In the lab, unstrained TiO (Fm-3m) shows a volume of 9.89 Å³/atom (diffraction).
Task: estimate the GFN1-xTB (tight binding) result for TiO [P-62m, hexagonal] (-1.6% biaxial strain in the (10-10) plane).
Answer: atomic volume 9.9 Å3/atom

Task: estimate the PET-MAD-S 1.6+D3(BJ) (machine-learned potential) result for Mg3ZnO4 [R-3m, rhombohedral] (+0.8% uniaxial strain along [1-100]).
Answer: energy relative to the unstrained structure 0.614 meV atom⁻¹ and uniaxial stress σ (positive in tension) 2.497 GPa

Q: What does r²SCAN+SOC give for V3Au2 [I4/mmm, tetragonal]?
A: The DOS within ~0.2 eV of EF is 0.738 states/eV per atom.

Q: What does DFT (PBEsol) give for NbRuIrMo [Pmmm, orthorhombic]?
A: The calculated energy band gap is 0.00 eV.

When PbTiO3 (P4mm) is measured, the volume is 12.66 Å³/atom (90 K, diffraction).
Q: What does MACE-MPA-0+D3(BJ) (machine-learned potential) give for tetragonal PbTiO3?
A: The atomic volume is 13.5 Å3/atom.

Q: What does r²SCAN0 give for Ba2HgO3 [R-3m, rhombohedral]?
A: The calculated lowest direct bandgap is 4.395 eV.

Task: estimate the PET-OMat-S (machine-learned potential) result for WSi5C6 [C222, orthorhombic] (remark: without LO-TO splitting).
Answer: maximum zone-center phonon frequency (no LO-TO splitting) 795 cm⁻¹

Task: estimate the HSEsol result for Si4C3Ge [P-43m, cubic].
Answer: calculated energy band gap 0.00 eV

Q: What does DFT (PBEsol) give for SrCaAl2Si2O8F2 [C2, monoclinic] (-2.25% biaxial strain in the (010) plane)?
A: The atomic volume is 10.7 Å3/atom.

Task: estimate the r2SCAN meta-GGA result for BeCu2SiTe4 [I-42m, tetragonal].
Answer: hole effective mass (harmonic mean over directions) 0.219 m₀

Task: estimate the r²SCAN+SOC result for TiAu2Ga [P6_3/mmc, hexagonal].
Answer: formation enthalpy -0.33 eV per atom

Q: What does HISS give for TaV2 Laves phase [Fd-3m, cubic]?
A: The lowest Γ-point phonon frequency excluding acoustic modes (imaginary reported as negative) is -116.1 cm⁻¹.

Task: estimate the DFT (PBEsol) result for Fr2KYI6 [Fm-3m] (remark: doubtful).
Answer: hole effective mass (harmonic mean over directions) 1.191 m₀

Q: What does DFT (PBEsol) give for Cs2KAg3C6 [C2/m, monoclinic] (remark: doubtful: it relaxed to a cell whose proportions differ from the given one's by over 8%)?
A: The atomic volume is 27.6 Å3/atom.

Q: What does HSE06 hybrid DFT give for ScAgZn2 [F-43m, cubic]?
A: The C44 is 52.30 GPa, the VRH Poisson's ratio is 0.344, the polycrystalline longitudinal elastic wave velocity vl is 4.271 km/s, the transverse sound velocity vt of the polycrystalline aggregate is 2.086 km/s and the Debye temperature derived from elastic moduli is 271.1 K.

Task: estimate the r2SCAN meta-GGA result for BaCuO4 [P-1, triclinic].
Answer: atomic volume 14.3 Å3/atom

Q: What does DFT (PBEsol) give for RuCoGa2 [P4/mmm, tetragonal]?
A: The direction-averaged ρλ is 10.90 10⁻¹⁶ Ω m², the in-plane ρλ product is 10.96 10⁻¹⁶ Ω m², the c-axis resistivity–mean free path product is 10.79 10⁻¹⁶ Ω m², the VRH Poisson's ratio is 0.288, the polycrystalline longitudinal elastic wave velocity vl is 5.978 km/s and the transverse sound velocity vt of the polycrystalline aggregate is 3.263 km/s.

Task: estimate the DFT (PBEsol) result for LaAu2Ge2 [I4/mmm] (remark: without LO-TO splitting).
Answer: maximum zone-center phonon frequency (no LO-TO splitting) 251 cm⁻¹

Q: What does r2SCAN meta-GGA give for InAlGa2P4 [Amm2, orthorhombic]?
A: The formation enthalpy is -0.52 eV per atom.

Task: estimate the HSE06 hybrid DFT result for CsNaIn2O2 [Cm].
Answer: lowest Γ-point phonon frequency excluding acoustic modes (imaginary reported as negative) 51.61 cm⁻¹

Task: estimate the DFT (PBEsol) result for TiSi4C5 [Imm2, orthorhombic].
Answer: formation enthalpy -0.17 eV per atom

Task: estimate the DFT (PBEsol) result for MgHg2Se3 [Cmc21].
Answer: bulk modulus B 49 GPa

Task: estimate the DFT (PBEsol) result for Fr2PdH6 [Fm-3m, cubic].
Answer: C44 5.07 GPa, VRH Poisson's ratio 0.327, polycrystalline longitudinal elastic wave velocity vl 1.986 km/s, transverse sound velocity vt of the polycrystalline aggregate 1.007 km/s and Debye temperature derived from elastic moduli 122.9 K

Q: What does HSE06 hybrid DFT give for TaNi5 [P-62m, hexagonal]?
A: The C33 is 403.5 GPa, the C44 is 72.49 GPa, the VRH Poisson's ratio is 0.353, the polycrystalline longitudinal elastic wave velocity vl is 5.375 km/s, the transverse sound velocity vt of the polycrystalline aggregate is 2.563 km/s and the Debye temperature derived from elastic moduli is 380.6 K.